[HSE06@PBE] orthorhombic InGa2AlP4 in Aem2: computed VBM–CBM gap = 2.34 eV
[HSE06@PBE] tetragonal CsRbH2 in P4/mmm: computed VBM–CBM gap = 2.97 eV
[HSE06@PBE] rhombohedral Ga2CS(11-20) surface in R3m, thickness t = 3.5 Å: computed VBM–CBM gap = 2.33 eV
[rev-vdW-DF2] trigonal TiCuAl(11-20) surface in P3m1, thickness t = 6.9 Å: computed VBM–CBM gap = 0.00 eV
[optB88-vdW] α-ZrSi in Pnma, (100) surface, 3.5 Å film: computed VBM–CBM gap = 0.00 eV; vs experiment: bulk ZrSi (B27, Pnma): band gap 0 eV (metallic, no gap)
[PBE0@PBE] ZrSi2N4 in P21/m: computed VBM–CBM gap = 3.97 eV
[HSE06] rock-salt PbSe in Fm-3m, (110) surface, 13.2 Å film: computed VBM–CBM gap = 1.50 eV; vs experiment: bulk PbSe (cubic, Fm-3m): band gap 0.27 eV (300 K)
[LDA] orthorhombic GaAlAsP in I212121: computed VBM–CBM gap = 1.34 eV
[LDA] tetragonal HfO2(100) surface in P42/nmc, thickness t = 10.8 Å: computed VBM–CBM gap = 3.72 eV; vs experiment: bulk HfO2 (phase not stated): band gap 5.5 eV (approximate)
[PBEsol] hexagonal TaMoCN(11-20) surface in P-6m2, thickness t = 7.3 Å: computed VBM–CBM gap = 0.00 eV
[PBE+D3] monoclinic BiSbSeTe2 in P2/m, ultrathin sheet, 3L: computed VBM–CBM gap = 0.39 eV
[HSE06] monoclinic InGa4Al3As8 in Pm: computed VBM–CBM gap = 1.53 eV
[PBE] rhombohedral Ga3Al2Sb5(11-20) surface in R3m, thickness t = 8.8 Å: computed VBM–CBM gap = 0.71 eV; vs experiment: Al0.4Ga0.6Sb (alloy, F-43m): band gap 1.16 eV (300 K, cast ingot, p-type 8.6e17 to 2.8e18 cm-3, optical)
[PBE] hexagonal Fe6Sn3Si2Ge in P-6m2: computed VBM–CBM gap = 0.00 eV
[rSCAN] tetragonal SrGa4(100) surface in I4/mmm, thickness t = 8.8 Å: computed VBM–CBM gap = 0.00 eV
[HSE06] TaNbN2 in Imm2: computed VBM–CBM gap = 0.84 eV
[HSE06@PBE] monoclinic Pt2GeCO2(010) surface in Pc, thickness t = 10.8 Å: computed VBM–CBM gap = 0.94 eV
[r²SCAN] CoNiSi4, (11-20) thin film, ~9 Å thick ({110} of the parent cubic lattice), outermost Co replaced by Pt: computed VBM–CBM gap = 0.00 eV
[optB88-vdW] rhombohedral Al5P3Sb2 in R3m: computed VBM–CBM gap = 0.50 eV
[HSE06@PBE] Cs2CdSe2O6 in R-3m: computed VBM–CBM gap = 5.32 eV
[PBE0@PBE] tetragonal Li4NH(001) surface in I41/a, thickness t = 9.8 Å: computed VBM–CBM gap = 2.55 eV
[PBE0@PBE] zinc-blende AlP in F-43m, (110) surface, 5.8 Å film: computed VBM–CBM gap = 1.76 eV; vs experiment: bulk AlP (zincblende, F-43m): band gap 2.42 eV (300 K, indirect)
[r2SCAN+D3(BJ)-ATM] trigonal ZrTaNb2N4(11-20) surface in P3m1, thickness t = 7.5 Å: computed VBM–CBM gap = 0.00 eV
[PBE0@PBE] greenockite (CdS): computed VBM–CBM gap = 2.87 eV; vs experiment: band gap 2.42 eV (hexagonal)
[revPBE] Te, (0001) thin film, roughly 12 Å in thickness, outermost Te sites occupied by Se: computed VBM–CBM gap = 0.00 eV
[HSE06@PBE] BN in Fmm2: computed VBM–CBM gap = 4.64 eV; vs experiment: BN (hexagonal (hBN), P63/mmc): optical gap 5.9 eV (electron energy loss spectroscopy)
[PBEsol+D3] orthorhombic LaAsTe(010) surface in Pnma, thickness t = 8.3 Å: computed VBM–CBM gap = 0.69 eV
[PBEsol] monoclinic Ti3VO8 in Cm: computed VBM–CBM gap = 0.00 eV
[GW (G0W0 from PBEsol)] sulvanite-type Cu3TaS4 in P-43m: computed VBM–CBM gap = 2.75 eV; vs experiment: band gap 2.75 eV (powder, optical measurement)
[PBEsol0] monoclinic NaLiCoAlO4 in Cm: computed VBM–CBM gap = 5.13 eV
[BLYP] orthorhombic Na2MnCl4(010) surface in Pbam, thickness t = 5.9 Å: computed VBM–CBM gap = 1.75 eV
[r²SCAN] InAl3N2AsP in Pm: computed VBM–CBM gap = 0.00 eV